Computed values

[DFT (r2SCAN)] PdSn₂ in Fm-3m: cell volume per atom = 22.7 Å³ per atom [observed: PdSn2 (I41/acd): volume = 21.37 Å³/atom (diffraction)]
[DFT (r2SCAN)] Li₄Mg₃O in P-3m1: cell volume per atom = 16.0 Å³ per atom
[DFT (PBEsol)] CaDyS₂ in Fd-3m: cell volume per atom = 21.0 Å³ per atom
[DFT (PBE)] Y5Ru2 in C2/c: cell volume per atom = 26.1 Å³ per atom
[r2SCAN+rVV10] BaIrF in R-3m: cell volume per atom = 22.5 Å³ per atom
[DFT (r2SCAN)] Tl₃Sb in Pm-3m: cell volume per atom = 30.4 Å³ per atom
[DFT (r2SCAN)] double perovskite Ca₂ScSbO₆: cell volume per atom = 12.2 Å³ per atom
[BEEF-vdW] Na₆Nb₃SbO₄(PO₄)₆ in P1: cell volume per atom = 13.3 Å³ per atom
[DFT (r2SCAN)] NaCuO in I4/mmm: cell volume per atom = 14.9 Å³ per atom [observed: volume = 15.27 Å³/atom (diffraction)]
[r2SCAN+U] La₂CoMnO₆ in R-3: cell volume per atom = 11.8 Å³ per atom
[r2SCAN+rVV10] CsCd₂AsI₂ in P-4m2: cell volume per atom = 37.2 Å³ per atom
[DFT (r2SCAN)] NaSiPS in I212121: cell volume per atom = 21.3 Å³ per atom
[DFT (r2SCAN)] RbCaI₃ in Pm-3m: cell volume per atom = 46.6 Å³ per atom
[r2SCAN+rVV10] NbOCl₂ in C2: cell volume per atom = 20.1 Å³ per atom
[r2SCAN+rVV10] SrCa2Cl6 in P-31m: cell volume per atom = 28.9 Å³ per atom
[r2SCAN+rVV10] ScZn₁₂ in I4/mmm: cell volume per atom = 14.5 Å³ per atom [observed: volume = 15.36 Å³/atom (diffraction)]
[r2SCAN+D4] 3R-Lu₂CCl₂: cell volume per atom = 20.3 Å³ per atom
[DFT (r2SCAN)] ordered K₀.₅Na₀.₅N₃ in I422: cell volume per atom = 14.6 Å³ per atom
[DFT (r2SCAN)] Na₂HgGe in Cmcm: cell volume per atom = 25.3 Å³ per atom
[DFT (r2SCAN)] MnCr₂Se₄ in C2/m: cell volume per atom = 20.9 Å³ per atom
[DFT (r2SCAN)] Ra₂PdZrO₆ in R3m: cell volume per atom = 15.3 Å³ per atom
[DFT (r2SCAN)] CsTlBi₂S₄ in P2/m: cell volume per atom = 29.1 Å³ per atom
[r2SCAN+rVV10] KBiF6 in Pmn21: cell volume per atom = 17.2 Å³ per atom [observed: KBiF6 (P-4c2): volume = 17.33 Å³/atom (diffraction)]
[DFT (r2SCAN)] Li3PdH3 in P63/m: cell volume per atom = 12.2 Å³ per atom